Computed values

Sr12Al14O33 (I-4) was studied in PBE0, of the electrons alone, at long wavelengths, where its birefringence magnitude equals 0.010 and its optical refractive index equals 1.610.
Ca2Nb2O7 (P-31m) was studied in r²SCAN, of the electrons alone, at long wavelengths, where its birefringence magnitude equals 0.065 and its optical refractive index equals 1.683. In the lab, Ca2Nb2O7 (P21) shows a refractive index of 1.97 (single crystal, least principal value).
Within HSE06, on the structure from r²SCAN, of the electrons alone, at long wavelengths, CuV2O6 (P-1) is found to have a birefringence magnitude of 0.154 and an optical refractive index of 2.122.
ternary skutterudite Ge3Ir2S3 was studied in r²SCAN, of the electrons alone, at long wavelengths, where its birefringence magnitude equals 0.023 and its optical refractive index equals 3.463.
ZrMo2O8 (Pmn21) was studied in r²SCANh, of the electrons alone, at long wavelengths, where its birefringence magnitude equals 0.057 and its optical refractive index equals 1.819.
Within r²SCANh, of the electrons alone, at long wavelengths, Nd2O3 (Ia-3) is found to have a birefringence magnitude of 0.000 and an optical refractive index of 1.948. Experiment gives it a refractive index of 1.92 (cubic, at 589 nm).
Tl3NbSe4 (I-43m) was studied in HSEsol, of the electrons alone, at long wavelengths, where its birefringence magnitude equals 0.000 and its optical refractive index equals 2.770.
SrBe3O4 (P-62c) was studied in r²SCANh, of the electrons alone, at long wavelengths, where its birefringence magnitude equals 0.014 and its optical refractive index equals 1.704.
hexagonal GaTe (P63/mmc) was studied in r²SCAN, of the electrons alone, at long wavelengths, where its birefringence magnitude equals 0.441 and its optical refractive index equals 2.884.
Within r²SCAN, of the electrons alone, at long wavelengths, Ba2Lu2O5 (Ima2) is found to have a birefringence magnitude of 0.010 and an optical refractive index of 1.947.
Li5TaO5 (C2/m) was studied in r²SCANh, of the electrons alone, at long wavelengths, where its birefringence magnitude equals 0.065 and its optical refractive index equals 1.809.
Within HSE06, on the structure from r²SCAN+U, of the electrons alone, at long wavelengths, Fe11O12 (P-1) is found to have a birefringence magnitude of 0.244 and an optical refractive index of 2.389.
Within r²SCANh, of the electrons alone, at long wavelengths, CuGaTeS (Cc) is found to have a birefringence magnitude of 0.029 and an optical refractive index of 2.904.
ordered Mg0.5Hg0.5Se (I-42d) was studied in HSEsol, of the electrons alone, at long wavelengths, where its birefringence magnitude equals 0.022 and its optical refractive index equals 2.487.
Within HSE06, of the electrons alone, at long wavelengths, delafossite LuAgO2 (R-3m) is found to have a birefringence magnitude of 0.056 and an optical refractive index of 2.076.
ordered In0.25Al0.75As (P-43m) was studied in r²SCANh, of the electrons alone, at long wavelengths, where its birefringence magnitude equals 0.000 and its optical refractive index equals 2.927.
Within HSE06, on the structure from r²SCAN+U, of the electrons alone, at long wavelengths, MgMnO3 ilmenite is found to have a birefringence magnitude of 0.328 and an optical refractive index of 2.229.
KTbO2 (R-3m) was studied in HSE06, of the electrons alone, at long wavelengths, where its birefringence magnitude equals 0.134 and its optical refractive index equals 1.800.
Within HSEsol, of the electrons alone, at long wavelengths, ordered Cd0.2Zn0.8Se (I-4m2) is found to have a birefringence magnitude of 0.008 and an optical refractive index of 2.489.
SrTaF7 (P21/m) was studied in r²SCAN0, of the electrons alone, at long wavelengths, where its birefringence magnitude equals 0.022 and its optical refractive index equals 1.504.
Within HSE06, of the electrons alone, at long wavelengths, Ba3Mo2O9 (C2/c) is found to have a birefringence magnitude of 0.104 and an optical refractive index of 2.024.
monoclinic ZrO2 (P21/c) was studied in PBE0, of the electrons alone, at long wavelengths, where its birefringence magnitude equals 0.082 and its optical refractive index equals 2.120. As measured, it has a size of the birefringence of 0.07 (baddeleyite, greatest minus least index) and a refractive index of 2.16 (baddeleyite, at 589 nm, average over directions).
Within HSE06, on the structure from r²SCAN+U, of the electrons alone, at long wavelengths, Mg2MnF6 (P-31m) is found to have a birefringence magnitude of 0.008 and an optical refractive index of 1.430.
Within r²SCANh, of the electrons alone, at long wavelengths, TiTaSbO6 (Cc) is found to have a birefringence magnitude of 0.126 and an optical refractive index of 2.294.
Within r²SCAN, of the electrons alone, at long wavelengths, Y3Ga5O12 (Ia-3d) is found to have a birefringence magnitude of 0.000 and an optical refractive index of 1.959. In experiments on it, the refractive index is 1.916 (at 1086.7 nm, minimum deviation).
Within HSE06, on the structure from r²SCAN+U, of the electrons alone, at long wavelengths, Gd3CuO6 (Cmmm) is found to have a birefringence magnitude of 0.293 and an optical refractive index of 2.149.
Within HSEsol, of the electrons alone, at long wavelengths, zincblende CdTe (F-43m) is found to have a birefringence magnitude of 0.000 and an optical refractive index of 2.684. Measurements on it find a refractive index of 2.67 (infrared).
In2TeO6 (P321) was studied in r²SCANh, of the electrons alone, at long wavelengths, where its birefringence magnitude equals 0.050 and its optical refractive index equals 1.948.
NaAg3O2 (Ibam) was studied in r²SCAN, of the electrons alone, at long wavelengths, where its birefringence magnitude equals 0.178 and its optical refractive index equals 2.461.
Within r²SCAN, of the electrons alone, at long wavelengths, GaSCl (Pca21) is found to have a birefringence magnitude of 0.213 and an optical refractive index of 2.012.
SrLaZnRuO6 (Pc) was studied in HSE06, on the structure from r²SCAN, of the electrons alone, at long wavelengths, where its birefringence magnitude equals 0.023 and its optical refractive index equals 2.304.
Within HSE06, of the electrons alone, at long wavelengths, CaIn2P2 (P63/mmc) is found to have a birefringence magnitude of 0.108 and an optical refractive index of 3.117.